First-principles data

We ran DFT-r2SCAN on Ba5Ta2O10 (Pm) and found that its formation energy is -3.13 eV per atom.
We ran DFT-r2SCAN on Rb$_{4}$CdO$_{3}$ (C2/c) and found that its formation energy is -1.19 eV per atom.
We ran DFT-HSE06 on sodium iodate (NaIO$_{3}$) (Pnma) and found that its computed least direct gap is 5.31 eV.
We ran a learned potential, on a structure that the potential relaxed and DFT didn't on MgNi4Ge2 (P42/mnm) and found that its volume by a learned potential, on a structure that it relaxed and DFT didn't is 13.21 Å³ per atom, its formation energy by a learned potential, on a structure that it relaxed and DFT didn't is -0.297 eV per atom and its energy above rivals by a learned potential, on a structure that it relaxed and DFT didn't is 91 meV per atom.
We ran our DFT code (PBEsol) on In2O3: In2O3 with 3 O removed, in charge state +2, structure 974b9d and found that its energy from the start is 0.04 eV.
When a NePt$_{3}$O$_{4}$(1 0 0) slab (Pm$\bar{3}$n) is calculated with r2SCAN+rVV10, the surface energy is 2.17 J/m².
When Br–Si(O)–Si–Br dimers at +1% strain is calculated with DFT-PBE, the strain and crowding energy is 0.97 eV per dimer and the ionisation energy is 5.43 eV.
We ran DFT-r2SCAN on K$_{4}$CdBeO$_{4}$ (I222) and found that its density is 3.44 g/cm³, its energy above competing phases is 83 meV/atom and its cohesive energy is 3.53 eV/atom.
In the lab, LaMg (Pm-3m) shows a volume of 31.29 Å³/atom (diffraction). We ran DFT-r2SCAN on CsCl-type LaMg and found that its volume is 31.5 Å³ per atom.
We ran DFT-PBEsol on LaSnTe$_{3}$ (P2$_{1}$/c) and found that its formation energy is -0.94 eV per atom.
When a Ni$_{2}$Al$_{2}$Si(11$\bar{2}$0) slab (P3m1) is calculated with DFT-r2SCAN, the adsorption energy of whole H2 in r2SCAN is -0.12 eV.
When BaLa$_{2}$MgO$_{5}$ (I4/mcm) is calculated with DFT-r2SCAN, the volume is 15.4 Å³ per atom.
When B2 ScIr (Pm$\bar{3}$m) is calculated with DFT-PBE, the net magnetic moment is 0.00 μB per atom.
We ran DFT-HSE06 on K$_{2}$CdSiO$_{4}$ (I$\bar{4}$) and found that its computed band gap is 4.40 eV.
When Li-doped MgTe (10^17.62 cm⁻³) grown at 1000 °C with an anion share of 0.31 is calculated with VASP (PBEsol), the log10 of the solubility per cm³ is 21.48 and the supersaturation is -0.780 eV.
When a crystal of GaAs strained to +0.315% and doped with 2×10¹³ cadmium atoms per cubic centimeter is calculated with VASP (PBEsol), the binding energy is 23.1 meV, the rms radius is 4.23 nm and the freeze-out temperature is 33.6 K.
When HfO2: the (−111) surface of monoclinic HfO2 with 5 F and 1 H added, and 2 O removed, structure aed510 is calculated with our DFT code (PBEsol), the energy from the start is -0.30 eV.
When Ba2NiF6 (I4/mmm) is calculated with r2SCAN+U, the density is 5.54 g/cm³.
When an antiperovskite La$_{3}$AlN(1 0 0) slab (Pm$\bar{3}$m) is calculated with r2SCAN+rVV10, the surface energy is 1.01 J/m².
Measurements on ScVO4 (I41/amd) find a volume of 11.72 Å³/atom (diffraction). We ran DFT-r2SCAN on zircon scandium vanadate and found that its volume is 11.7 Å³ per atom.
When In$_{2}$BrCl (Fm$\bar{3}$m) is calculated with DFT-HSE06, the computed least direct gap is 1.46 eV.
When Cu$_{2}$As (P4/nmm) is calculated with DFT-PBE, the density is 7.75 g/cm³, the energy above competing phases is 22 meV/atom, the cohesive energy is 3.32 eV/atom and the states at Fermi level is 0.35 per eV per atom.
Experimentally, SnS2 (P-3m1) has a band gap of 2.2 eV (298 K, direct). When tin disulfide (SnS$_{2}$) (P6$_{3}$/mmc) is calculated with r2SCAN+rVV10, the computed band gap is 1.70 eV.
We ran PBEsol energies in the five-frequency model on Tl impurity in Cu at 250 °C and found that its activation energy of the solute's diffusion is 1.77 eV.